Sc4TiNi5 in P4/mmm, no. 123 was studied in r2SCAN, where its average volume per atom equals 15.2 Å³ per atom.
Ba2BiSb2 in Immm, no. 71 was studied in r²SCAN+rVV10, where its average volume per atom equals 36.6 Å³ per atom. In experiments on it, the volume is 36.55 Å³/atom (293 K, diffraction).
Within r²SCAN+rVV10, Al3BC3 in P63/mmc is found to have an average volume per atom of 11.3 Å³ per atom.
Y2Ga3 in I4/mmm was studied in r2SCAN, where its average volume per atom equals 21.5 Å³ per atom.
Hf2ZnN in P63/mmc was studied in r2SCAN, where its average volume per atom equals 15.5 Å³ per atom.
Ba3Ge2P4 in P21/c was studied in r²SCAN+rVV10, where its average volume per atom equals 28.3 Å³ per atom.
Within r²SCAN+U, Bi4MnFe3O12 in P1, no. 1 is found to have an average volume per atom of 12.6 Å³ per atom.
Within r²SCANh, MgCr2S4 in Fd-3m, no. 227 is found to have an average volume per atom of 18.8 Å³ per atom.
Within r2SCAN, Zr3Ge2 in P4/mbm, no. 127 is found to have an average volume per atom of 19.5 Å³ per atom.
Within r²SCAN+rVV10, NaZn2AlS4 in Pmn21 is found to have an average volume per atom of 21.0 Å³ per atom.
Within r²SCAN0, CaB2O4 in Pbcn, no. 60 is found to have an average volume per atom of 10.9 Å³ per atom. When it is measured, the volume is 10.98 Å³/atom (diffraction).
Sc2PbS in R-3m, no. 166 was studied in r2SCAN, where its average volume per atom equals 21.4 Å³ per atom.
LaReN3 in R-3c, no. 167 was studied in optB86b-vdW, where its average volume per atom equals 12.2 Å³ per atom.
Hf4TiN5 in R-3m, no. 166 was studied in r2SCAN, where its average volume per atom equals 11.2 Å³ per atom.
Within r²SCAN+rVV10, Rb4In2S5 in P-1, no. 2 is found to have an average volume per atom of 31.1 Å³ per atom.
BaAuO2 in C2/m, no. 12 was studied in r2SCAN, where its average volume per atom equals 18.1 Å³ per atom.
Within r2SCAN, Li9SrAl3 in C2/m is found to have an average volume per atom of 20.4 Å³ per atom.
PbNb2O6 in C2/c, no. 15 was studied in r²SCAN+rVV10, where its average volume per atom equals 13.0 Å³ per atom. When PbNb2O6 (R3m) is measured, the volume is 13.62 Å³/atom (diffraction).
Ta2O5 in Pmmn was studied in HSE06, where its average volume per atom equals 13.8 Å³ per atom. As measured, Ta2O5 (Pmmm) has a volume of 12.73 Å³/atom (diffraction).
Within r2SCAN, LiCaAl3N4 in I41/a is found to have an average volume per atom of 11.1 Å³ per atom. When it is measured, the volume is 11.13 Å³/atom (293 K, diffraction).
S in Pnnm, no. 58 was studied in HSE06+D3, where its average volume per atom equals 24.9 Å³ per atom. Measurements on it find a volume of 26.05 Å³/atom (diffraction).
Within r2SCAN, Sr3Al2O6 in R-3c is found to have an average volume per atom of 15.3 Å³ per atom.
ZnBeO2 in Pna21, no. 33 was studied in r2SCAN, where its average volume per atom equals 9.0 Å³ per atom.
Within r2SCAN, RbMg(CO3)F in P-62m, no. 189 is found to have an average volume per atom of 13.2 Å³ per atom. In experiments on RbMg(CO3)F (P-62m), the volume is 13.21 Å³/atom (293 K, diffraction).